Computed values

According to vdW-DF, Sn7In5 (I4mm, no. 107) has a formation energy per atom of 0.12 eV/atom. According to PET-OMat-S (machine-learned potential), TaNaOH3 (P-1, no. 2) has an atomic volume of 11.7 Å^3/atom. At the HSE06 level, Al2ScInN4 (P-42m, no. 111) shows a calculated lowest direct bandgap of 3.789 eV. At the HSE06 level, hexagonal ZnTe (P63mc, no. 186) shows a calculated lowest direct bandgap of 2.287 eV. As measured, ZnTe (P63mc) has a band gap of 2.3 eV (nanostructure, micro-photoluminescence of single nanowires at room temperature).